DFT results

vdW-DF-cx predicts that trigonal Ga1 Hg1 I1 (P3m1, no. 156) has a density of states within about 0.2 eV of the Fermi energy of 0.028 states/eV per atom. HSE gives half-Heusler YNiBi (F-43m, no. 216) (remark: doubtful: the run may have ended in a false, metastable or unconverged electronic or spin state) a calculated minimum direct energy gap of 1.455 eV. HSE predicts that HfO2 (C2/m) (on the lattice of TiO2) has a calculated band-gap energy of 6.56 eV. Experimentally, HfO2 (phase not stated) has a band gap of 5.6 eV (approximate, gate dielectric). HSE gives rhombohedral Ge1 Si3 Sn6 (R3m, no. 160) (pressurized to 1.5 GPa) a calculated band-gap energy of 0.23 eV. DD-PBE0 predicts that Sc2MgS4 (R3m) has a calculated band-gap energy of 1.99 eV. Measurements on Sc2MgS4 (Fd-3m) find a band gap of 3.0 eV (powder, 300 K, optical). PET-MAD-S 1.6 (machine-learned potential) gives triclinic In3 P1 Se2 Te2 Zn1 (P1, no. 1) a heat of formation of -0.58 eV per atom. HSE gives AgCuSc2Se4 (I-42m) (-0.75% uniaxial strain along [001]) a calculated minimum direct energy gap of 2.359 eV. HSEsol predicts that La6N2Se3S (C2) has a density of states within about 0.4 eV of the Fermi energy of 0.333 states/eV per atom. r²SCAN gives monoclinic Ge1 Nb1 Si5 Ta2 (C2, no. 5) a volume of 14.7 Å³/atom. PET-OMat-S (machine-learned potential) predicts that Sc2ZrPdCu2Al3 (Amm2) has a lowest zone-center optical phonon frequency (negative if imaginary) of 116.9 cm-1. GGA-PBEsol gives monoclinic S2 Se1 Sn4 Te1 (C2/m, no. 12) a heat of formation of -0.40 eV per atom. GGA-PBEsol predicts that orthorhombic Mo3 Ti1 (Immm, no. 71) has a density of states within about 0.2 eV of the Fermi energy of 0.652 states/eV per atom and a mean magnitude of the group velocity on the Fermi surface of 5.154 10⁵ m/s. GGA-PBEsol gives tetragonal Al1 Co1 Cu1 (I4mm, no. 107) (uniaxial [110] strain of -1.2%) (remark: without LO-TO splitting) a maximum zone-center phonon frequency (no LO-TO splitting) of 331 cm-1. rMS-RPBEl predicts that YZn2GaAl (Imm2) has a density of states within about 0.2 eV of the Fermi energy of 0.193 states/eV per atom. GGA-PBEsol predicts that tetragonal Al4 C2 S1 Se1 (I-4, no. 82) has a heat of formation of -0.49 eV per atom. DFT-LDA gives hexagonal C1 Cs1 F1 O3 Pb1 (P-6m2, no. 187) (remark: doubtful: it includes the strain energy of another functional's geometry) a heat of formation of -2.06 eV per atom. r2SCAN+D3(BJ) gives orthorhombic Cl4 Cs1 Li3 (Cmmm, no. 65) a volume of 23.1 Å³/atom. r²SCAN predicts that Ga4AsBi3 (I-42m) has a volume of 29.4 Å³/atom. r²SCAN predicts that ZrTiRh (P4/nmm) has a ρ of 7.763 g/cm3, a ⟨d_NN⟩ of 2.738 Å, a cell parameter a of 3.152 Å, a lattice constant c of 10.42 Å and a ⟨d⟩ from the Rh site to its 13 NNs of 2.918 Å. TASK gives SrTaP2O8 (C2/m) (on the lattice of SrVP2O8) a calculated band-gap energy of 0.00 eV. GAM predicts that orthorhombic Co4 Cs2 S1 Se3 (Amm2, no. 38) has a density of states within about 0.2 eV of the Fermi energy of 0.787 states/eV per atom, a spin polarization near the Fermi level of -85.04 % and a largest single-site spin moment (m_max) of 2.141 μ_B. r2SCAN+SOC predicts that Ni2PtPd (P4/mmm) has a net magnetization of 0.60 μB/atom. rVV10 gives monoclinic Nb1 S2 Te2 Zr1 (Cm, no. 8) a bulk elastic modulus of 35 GPa. PET-OMat-S (machine-learned potential) predicts that tetragonal palladium(II) selenide (P4₂/mmc, no. 131) has a volume of 22.6 Å³/atom. In the lab, PdSe (P42/mbc) shows a volume of 19.50 Å³/atom (153 K, diffraction). r²SCAN gives CsCl-type CoGa a density of states within about 0.2 eV of the Fermi energy of 0.628 states/eV per atom and a mean magnitude of the group velocity on the Fermi surface of 2.626 10⁵ m/s. PET-OMat-S (machine-learned potential) predicts that orthorhombic Eu1 F1 Mn1 Sb1 (Pmmn, no. 59) (pressurized to 1.5 GPa) (remark: doubtful: it relaxed to a cell whose proportions differ from the given one's by over 8%) has a volume of 22.3 Å³/atom. Measurements on Eu1 F1 Mn1 Sb1 (P4/nmm) at ambient pressure find a volume of 21.93 Å³/atom (293 K, diffraction). HSE gives VIr3 (Pm-3m) (remark: without LO-TO splitting) a maximum zone-center phonon frequency (no LO-TO splitting) of 193 cm-1. HSE predicts that MnRuSn4 (I422) has a calculated band-gap energy of 0.00 eV. SCAN gives hexagonal Al1 H1 P1 Rb1 (P6₃mc, no. 186) ((0001) in-plane biaxial strain of -3%) a strain-induced change in total energy of 14.75 meV/atom and a ⟨σ_∥⟩ (tension positive) of -3.752 GPa. r²SCAN gives CaAlF6 (Fm-3m) (-0.75% uniaxial strain along [111]) a cell parameter a of 8.070 Å, a ρ of 2.288 g/cm3, a ⟨d_NN⟩ of 1.848 Å, a shortest bond length from Ca to its first coordination sphere of 2.244 Å, a maximum first-shell bond length around calcium of 2.244 Å and an average strain perpendicular to the loading direction of 0.335 %. rMS-RPBEl predicts that TaNbN2 (P-62m) has a heat of formation of -1.01 eV per atom. r²SCAN predicts that V6IrGa (Pm-3) has a volume of 13.4 Å³/atom.